First-principles data

With DFT-r2SCAN, we obtain for monoclinic silicon dioxide (SiO2) [P2/c] a hole mass (along c) of 4.9 m_e, a hole mass (along b) of 15 m_e and a hole mass (normal to the bc plane) of 28 m_e.
Calculations on Sc6RhBi2 [P-62m] with DFT-r2SCAN yield a states at the Fermi level of 0.58 per eV per atom.
Calculations on cubic AlMgYCa [F-43m] with DFT-r2SCAN (remark: metallic, and in good metals electrons carry most of the heat) yield a bulk over shear modulus of 1.42, a longitudinal sound speed of 5.53 km/s, a transverse sound speed of 3.33 km/s, a mean sound speed of 3.69 km/s, a Debye temperature of 370 K and a minimum lattice thermal conductivity of 0.77 W/(m K).
With r2SCAN+U, we obtain for triclinic MgFe3P3O12 [P1] an electrons per atom (filled shells, Fe 3d) of 6.0, a band centre from the valence band top (filled shells, Fe 3d) of -4.65 eV, an electrons per atom (filled shells, P 3p) of 1.0, a band centre from the valence band top (filled shells, P 3p) of -6.95 eV, an electrons per atom (filled shells, O 2p) of 5.1 and a band centre from the valence band top (filled shells, O 2p) of -4.79 eV.
Experiment gives C12H8O4 (P-1) a volume of 11.15 Å³/atom (diffraction). Calculations on C12H8O4 [P-1] with r2SCAN+rVV10 yield a volume of 10 Å³ per atom.
With DFT-r2SCAN, we obtain for tetragonal V2YGdO8 [I-4m2] a Curie temperature of 0.088 K, a mean field temperature of 0.17 K and a Curie Weiss temperature of 0.17 K.
Calculations on CsICl4 [C2/c] with r2SCAN+rVV10 yield an electron density of states mass of 7.8 m_e, an effective density of conduction states at 300 K of 5.5e+20 per cm³, a distance to the next conduction band of 0.00 eV, a hole mass of 4.2 m_e, a hole density of states mass of 10 m_e and an effective density of valence states at 300 K of 8e+20 per cm³.
Calculations on hexagonal CoMoP2 [P6_3/mmc] with DFT-r2SCAN yield a unscreened plasma energy of free electrons of 4.42 eV, a least unscreened plasma energy over polarisations of 4.19 eV, a lowest plasmon of 22.11 eV, an interband onset of 0.69 eV, a sunlight absorbed by an opaque piece of 49 % and a daylight through a 10 nm film of 27 %.
With r2SCAN+rVV10, we obtain for triclinic C3H11NO7P2Zn [P-1] a distance to the next valence band of 0.11 eV.
Calculations on tetragonal Rh5ZrSi [P4/mmm] with DFT-r2SCAN yield a resistivity times mean free path along worst axis of 11.9 ×10⁻¹⁶ Ω m².
Calculations on rhombohedral In2HoCsBr6 [R3] with r2SCAN+rVV10 yield a hole mass (in the ab plane) of 1.6 m_e and a hole mass (along c) of 6.2 m_e.
Calculations on tetragonal CoCeGe3 [I4mm] with DFT-r2SCAN yield a log moment slope with log volume of 1.09 and a hydrostatic bulk modulus of 103 GPa.